Within SOGGA, tetragonal Ga4As2BiP (space group I-4) is found to have a highest phonon frequency at q = 0 for the cell used in the calculation of 330.0 cm^-1 and an energy of mixing ΔE_mix (reference states: Ga2AsBi and Ga2AsP, both in space group I-42d) of 34.22 meV per atom.

Within CHGNet 0.3.0 (machine-learned potential), hexagonal VSi2 is found to have a cell volume per atom of 12.7 A^3/atom. In experiments on VSi2 (P6222), the volume is 12.82 Å³/atom (diffraction).

B2 RuAl was studied in r²SCAN, where its bulk resistivity at room temperature equals 6.8 micro-ohm cm. In the lab, it shows a resistivity of 14.3 μΩ cm (polycrystal, 300 K, van der Pauw).

Sr3WO6 (space group C2/m) was studied in r²SCAN, where its crystal density equals 6.063 g/cm^3, its mean distance to the closest neighbouring atom equals 2.094 angstrom, its cell parameter a equals 10.10 angstrom, its b-axis lattice constant equals 5.902 angstrom, its cell parameter along the c axis equals 5.985 angstrom and its lattice parameter β (conventional cell) equals 123.6 °.

monoclinic calcium lanthanum tantalum oxide Ca2LaTaO6 (space group C2/m) was studied in SevenNet-0 (machine-learned potential), where its ΔHf equals -3.13 eV atom⁻¹.

Within MACE-MPA-0 (machine-learned potential), MnFeB2 (space group Amm2) (+4.5% biaxial strain in the (001) plane, other dimensions held) (remark: without LO-TO splitting) is found to have a maximum zone-center phonon frequency (no LO-TO splitting) of 623 cm^-1.

monoclinic Ga2AlSbTe3 (space group Cm) (at the lattice parameters of Ga2AlAsTe3) was studied in r²SCAN, where its mean distance to the closest neighbouring atom equals 2.571 angstrom and its mean Sb-site bond distance (CN = 4) equals 2.610 angstrom.

Within r²SCAN, rhombohedral ZnAlAsS (space group R3m) is found to have a crystal density of 3.895 g/cm^3, a mean distance to the closest neighbouring atom of 2.358 angstrom, a cell parameter a of 3.930 angstrom, a cell parameter along the c axis of 19.06 angstrom and a mean As-site bond distance (CN = 4) of 2.412 angstrom.

Within GGA-PBEsol, cubic intermetallic IrPdCuGa (space group F-43m) (+2% biaxial (001) strain at constant perpendicular cell length) is found to have a density of states within about 0.2 eV of the Fermi energy of 0.371 states/eV per atom, a ⟨vF⟩ of 5.435 10⁵ m/s, a strain energy of 14.47 meV per atom and an average in-plane normal stress (+ tensile, − compressive) of 8.299 GPa.

rhombohedral Cd5S2Se3 (space group R3m) (+1% isotropic strain within the (0001) plane) was studied in r2SCANh, where its calculated Eg (direct) equals 1.603 eV.

L12 Au3Cu (under uniaxial strain of -4.5% in the [111] direction) was studied in HSE, where its cell volume per atom equals 16.1 A^3/atom. When unstrained Au3Cu (Pm-3m) is measured, the volume is 15.76 Å³/atom (diffraction).

Ga7As6Sb (space group I-4m2) was studied in PET-MAD-S 1.6+D3(BJ) (machine-learned potential), where its ΔHf equals -0.40 eV atom⁻¹.

Within HSE, tetragonal titanium hafnium oxide TiHfO4 (space group I4_1/a) (remark: doubtful: two programs disagree under PBEsol) is found to have a cell parameter along the c axis of 10.42 angstrom.

Within revTPSS, orthorhombic intermetallic Pt4AgTi3Cu2 (space group Pmmm) (remark: doubtful: it includes the strain energy of another functional's geometry) is found to have an energy of mixing ΔE_mix (reference states: Pt4AgCu5 and Pt4AgTi5, both in space group Pmmm) of -91.93 meV per atom.

rhombohedral lithium lanthanum iron oxide LiLa2FeO6 (space group R-3) was studied in PBEsol+SOC (remark: not the ground state), where its largest local magnetic moment (spin contribution) equals 2.280 μ_B and its maximum magnitude of the site-projected orbital moment equals 0.001 μ_B.

Within HSE, tetragonal intermetallic Sc2MoGa5 (space group I4mm) (remark: doubtful: it includes the strain energy of another functional's geometry) is found to have a ΔHf of -0.43 eV atom⁻¹.

trigonal thallium zinc rhodium iodide TlZnRhI6 (space group P312) (at the lattice parameters of TlCdRhI6) was studied in r2SCAN-L, where its calculated Eg (direct) equals 1.277 eV.

monoclinic SnSeTe (space group C2/m) was studied in PET-OMat-S (machine-learned potential) (remark: doubtful: it relaxed to a cell whose proportions differ from the given one's by over 8%; without LO-TO splitting), where its maximum zone-center phonon frequency (no LO-TO splitting) equals 205 cm^-1.

tetragonal rubidium potassium calcium hydride RbKCaH4 (space group I4mm) was studied in DFT-LDA, where its stiffness matrix element C13 equals 13.52 GPa, its stiffness matrix element C33 equals 52.30 GPa, its stiffness matrix element C44 equals 10.67 GPa, its Poisson's ratio from the Hill-averaged bulk and shear moduli equals 0.263, its isotropic aggregate VP equals 4.548 km s⁻¹ and its aggregate shear-wave velocity VS equals 2.580 km s⁻¹.

orthorhombic HgMg3STe3 (space group Amm2) was studied in GGA-PBEsol (remark: without LO-TO splitting), where its maximum zone-center phonon frequency (no LO-TO splitting) equals 318 cm^-1.

Within GGA-PBEsol, HfZr2GeO8 (space group C2/m) (remark: without LO-TO splitting) is found to have a maximum zone-center phonon frequency (no LO-TO splitting) of 786 cm^-1.

cubic intermetallic RuPdGa2 (space group Fm-3m) was studied in GGA-PBEsol, where its stiffness matrix element C44 equals 80.34 GPa, its ħω_p (directional average) equals 5.347 eV, its direction-averaged ρλ equals 12.17 10⁻¹⁶ Ω m², its Poisson's ratio from the Hill-averaged bulk and shear moduli equals 0.363, its isotropic aggregate VP equals 5.119 km s⁻¹ and its aggregate shear-wave velocity VS equals 2.371 km s⁻¹.

Within PET-OMAD-S (machine-learned potential), CuAgZnSiS4 (space group I-4) is found to have an isotropic shear modulus μ (Hill approximation) of 28.02 GPa, a VRH-averaged elastic modulus E of 75.29 GPa, a stiffness matrix element C11 of 102.4 GPa, a stiffness matrix element C12 of 67.11 GPa, a stiffness matrix element C13 of 68.93 GPa and a stiffness matrix element C33 of 107.6 GPa.

Hf3ZrPd6Ag2 (space group I4mm) was studied in r²SCAN, where its ΔHf equals -0.67 eV atom⁻¹.

Within r²SCAN, rhombohedral intermetallic Sc2Pt3Al (space group R-3m) is found to have a (ρλ)_c of 7.041 10⁻¹⁶ Ω m².

rhombohedral barium strontium telluride Ba4SrTe5 (space group R-3m) (under uniaxial strain of +1.2% in the [0001] direction) was studied in rev-vdW-DF2, where its strain energy equals 0.675 meV per atom and its uniaxial tensile stress (negative in compression) equals 0.433 GPa.

Within AM05, ScAgAu (space group I4mm) is found to have a cell volume per atom of 17.9 A^3/atom.

Na3Li2InO4 (space group C2) was studied in WC, where its harmonic mean of the directional hole effective masses equals 1.673 m0.

monoclinic AsTaO4 (space group Cm) was studied in r2SCAN+D3(BJ)-ATM, where its ΔHf equals -2.21 eV atom⁻¹.

rhombohedral intermetallic WAl5 (space group R32) (under uniaxial strain of +1.2% in the [1-100] direction) was studied in r²SCAN, where its mean transverse strain ε_trans equals -0.258 %.

Within GGA-PBEsol, orthorhombic MgZn4SeTe4 (space group Imm2) (remark: doubtful) is found to have a static relative permittivity of 10.7.

hexagonal Lu2CN2O2 (space group P6_3/mmc) (at the lattice parameters of Y2CN2O2) was studied in GGA-PBEsol (remark: without LO-TO splitting), where its maximum zone-center phonon frequency (no LO-TO splitting) equals 2167 cm^-1.